DFT results

| Formula | Space group | Case | Theory | Remark | Result | experiment |
|---|---|---|---|---|---|---|
| Cs2CrF2I4 | I4/mmm | - | PBEsol | - | magnetic moment per atom 0.3 μ_B/atom | - |
| MgAt2 | I-42d | - | PBEsol | without LO-TO splitting | highest-frequency Γ mode without LO–TO splitting 247 cm^-1 | - |
| A15 Nb3Si | Pm-3n | -1.5% biaxial strain in the (001) plane | OFR2 | - | volume per atom 16 Å³ per atom | unstrained Nb3Si (Pm-3m): volume = 18.79 Å³/atom (diffraction) |
| Mg6NiGa2 | P-62m | - | MS1 | - | heat of formation -0.1 eV atom⁻¹ | - |
| Hf2ZnAl | P4/mmm | - | MACE-MPA-0 (machine-learned potential) | - | elastic-constant Debye temperature TD 293.5 K | - |
| Cs2NaBi | P63/mmc | - | LDA | without LO-TO splitting | highest-frequency Γ mode without LO–TO splitting 140 cm^-1 | - |
| PrRhNiGeSb | P4/nmm | - | PET-OMat-S (machine-learned potential) | without LO-TO splitting | highest-frequency Γ mode without LO–TO splitting 248 cm^-1 | - |
| EuNiGe3 | I4mm | - | r2SCAN | - | magnetic moment per atom 1.4 μ_B/atom | saturation moment per atom = 1.4 μB (BaNiSn3-type tetragonal, single crystal, in a saturating field, 1.8 K, single-crystal magnetisation) |
| Ti3ZrO | Pm-3m | - | vdW-DF2 | - | volume per atom 16 Å³ per atom | - |
| Ta2SiGe | Pmmm | - | rev-vdW-DF2 | - | near-Fermi-level density of states (DOS, window half-width ≈ 0.2 eV) 0.428 states/eV per atom; average vF 8.009 10⁵ m/s | - |
| In2AlP3 | Imm2 | - | mBJ | - | computed electronic band gap 2.2 eV | - |
| Hg3BeS2Se2 | Cmm2 | - | B1WC | - | computed electronic band gap 0.9 eV | - |
| Ti4InPbN2 | P-6m2 | -1.2% equibiaxial strain in (0001) | PBEsol | - | near-Fermi-level density of states (DOS, window half-width ≈ 0.2 eV) 0.687 states/eV per atom; strain energy per atom 4.109 meV/atom; avg. in-plane stress (+ = tension) -3.153 GPa | - |
| Nb2TaSiGe5 | C2 | -2.4% equibiaxial strain in (001) | PBEsol+DMFT | - | computed electronic band gap 0.0 eV | - |
| Cd3Zn2S5 | I-4m2 | - | PET-OMAD-S (machine-learned potential) | - | Voigt–Reuss–Hill shear modulus 22.69 GPa; isotropic Young's modulus in the Voigt–Reuss–Hill (VRH) scheme 61.06 GPa; elastic stiffness coefficient c11 102.3 GPa; elastic stiffness coefficient c12 36.39 GPa; elastic stiffness coefficient c13 57.28 GPa; elastic stiffness coefficient c33 87.21 GPa | - |
| Si2CN4 | Aea2 | -0.5% strain applied along the [010] axis | GFN1-xTB (tight binding) | - | volume per atom 14 Å³ per atom | - |